Calculated properties

LDA run on MnFe2Al [R-3m], +2% biaxial strain in the (11-20) plane finished: a-axis length = 3.972 angstrom, c-axis length = 9.766 angstrom, theoretical density = 7.347 g cm⁻³, average nearest-neighbour interatomic distance = 2.398 angstrom, distance from iron to the closest atom in its first coordination shell = 2.396 angstrom, longest Fe bond length in the first coordination shell = 2.454 angstrom
WC run on GeSb2Te4 [R-3m], +0.5% biaxial strain in the (0001) plane finished: ΔE vs. the undeformed cell = 0.328 meV atom⁻¹, half-trace of the in-plane stress tensor (compression negative) = 0.265 GPa
r2SCAN run on 2H-gallium antimonide, -0.5% biaxial strain in the (0001) plane (remark: without LO-TO splitting) finished: ω_max(Γ) = 229 cm-1; vs observed: unstrained GaSb (zinc blende, F-43m): highest zone-centre phonon 225.6 cm⁻¹ (Raman scattering)
PBEsol run on NbSi7C8 [Cm] finished: volume per atom = 11 Å³/atom
HSE06 run on In2AlSb2As [Imm2] finished: calculated electronic band gap = 0.7 eV
PET-OMat-S (machine-learned potential) run on AlGa2P3 [Imm2], at 8 GPa finished: B_0 = 110 GPa
PBE run on GeSn2N4 [I-42d], at 4 GPa finished: calculated direct gap E_g,dir = 0.712 eV
PBEsol run on Sb2WO6 [Aea2], +2% biaxial strain in the (010) plane finished: longest Sb bond length in the first coordination shell = 2.453 angstrom, strain component in the direction normal to (010) = -2.905 %
PBEsol run on Ni8GeSi7 [Cm], +1.6% biaxial strain in the (001) plane, other dimensions held finished: calculated electronic band gap = 0.0 eV
PBEsol run on In2GaP3 [I-4m2], -2% biaxial strain in the (110) plane finished: direction-averaged hole mass m_h (harmonic mean) = 0.149 m_0, ΔE vs. the undeformed cell = 6.416 meV atom⁻¹, half-trace of the in-plane stress tensor (compression negative) = -2.194 GPa
PET-OMat-S (machine-learned potential) run on GdYPt2Pb2 [R3m] finished: volume per atom = 26 Å³/atom
PBEsol run on MgNd2Cu2 [P4/mbm], -2.4% biaxial strain in the (001) plane finished: magnetic moment per atom = 1.5 μ_B/atom
SevenNet-0 (machine-learned potential) run on Fe2Co2PtNi3 [Pmm2] finished: B_0 = 182 GPa
PBEsol run on pentatitanium trisilicide [P6_3/mcm] finished: a-axis length = 7.401 angstrom, c-axis length = 5.070 angstrom, theoretical density = 4.469 g cm⁻³, average nearest-neighbour interatomic distance = 2.544 angstrom; vs observed: a = 7.448, c = 5.114 Å (hexagonal), density 4.36 g/cm³ (hexagonal)
HSE06@PBE run on tin telluride, two-dimensional (2D) nanosheet, +0.75% uniaxial strain in its plane, at right angles to a shortest lattice vector (remark: doubtful: the k-points may have missed a band edge, or a crossing of bands) finished: calculated electronic band gap = 0.8 eV
r2SCAN+rVV10 run on L12 HfRh3 finished: C44 = 168.1 GPa, ν_VRH = 0.275, polycrystalline P-wave velocity = 5.593 km s⁻¹, polycrystalline transverse sound velocity = 3.115 km s⁻¹, Debye characteristic temperature from elastic data = 419.8 K; vs observed: Debye temperature 400 K (Cu3Au type, calorimetric, annealed 3 h at 1700 °C, low-temperature specific heat)